Computed values

DFT (r2SCAN) gives CuSn2 (I4/mcm) an E_form of 0.16 eV atom⁻¹. DFT (r2SCAN) gives Li2PtP (R-3m) an E_form of -0.81 eV atom⁻¹. DFT (PBEsol) gives La2NiIrSi2 (Imm2) an E_form of -0.82 eV atom⁻¹. DFT (r2SCAN) predicts that CsWO2F3 (Ima2) has an E_form of -2.82 eV atom⁻¹. DFT (r2SCAN) gives ZnTi3Nb2O12 (Cmmm) an E_form of -2.95 eV atom⁻¹. DFT (r2SCAN) gives LiRhSb (P4/nmm) an E_form of -0.62 eV atom⁻¹. DFT (r2SCAN) gives BaAg4As2 (R-3m) an E_form of -0.40 eV atom⁻¹. r²SCAN+rVV10 gives CsRbSnF4 (Pnma) an E_form of -2.78 eV atom⁻¹. r²SCAN+D4 predicts that LuCdCCl (P-3m1) has an E_form of -0.82 eV atom⁻¹. HSE06+D3 gives TaOBr3 (Immm) an E_form of -1.51 eV atom⁻¹. DFT (r2SCAN) gives V2O5 (P-4m2) (no spin) an E_form of -2.46 eV atom⁻¹. Measurements on V2O5 (Pmmn) find a formation enthalpy of -373 kcal/mol (298 K). r²SCAN+rVV10 gives CeZr2O6 (Immm) an E_form of -3.73 eV atom⁻¹. DFT (PBEsol) predicts that TaRuAs (F-43m) has an E_form of -0.42 eV atom⁻¹. r²SCAN+rVV10 gives BaAcTe2F3 (P4mm) an E_form of -3.04 eV atom⁻¹. r²SCAN+rVV10 gives cesium hexafluoroniobate (R-3) an E_form of -3.46 eV atom⁻¹. DFT (r2SCAN) gives CsBOF2 (Cmc2_1) an E_form of -2.95 eV atom⁻¹. r²SCAN+rVV10 gives silver thioarsenate (Pmn2_1) an E_form of -0.14 eV atom⁻¹. DFT (r2SCAN) gives CaNiGe (P4/nmm) an E_form of -0.56 eV atom⁻¹. DFT (r2SCAN) gives KNaGa2Al2 (P4mm) an E_form of -0.10 eV atom⁻¹. HSE06+D3 predicts that HgAsO3 (P-31m) has an E_form of -1.00 eV atom⁻¹. r²SCAN+rVV10 predicts that ordered CuI0.5Cl0.5 (I-42d) has an E_form of -0.36 eV atom⁻¹. r²SCANh predicts that NbMoO5(OH) (Pc) has an E_form of -2.20 eV atom⁻¹. DFT (r2SCAN) predicts that ScTaC2 (Fd-3m) has an E_form of -0.83 eV atom⁻¹. r²SCAN+rVV10 gives antimony telluroiodide (Pnma) an E_form of -0.26 eV atom⁻¹. Experiment gives SbTeI (C2/m) a formation enthalpy of -55.9 kJ/mol (at 298 K, by electromotive force measurements).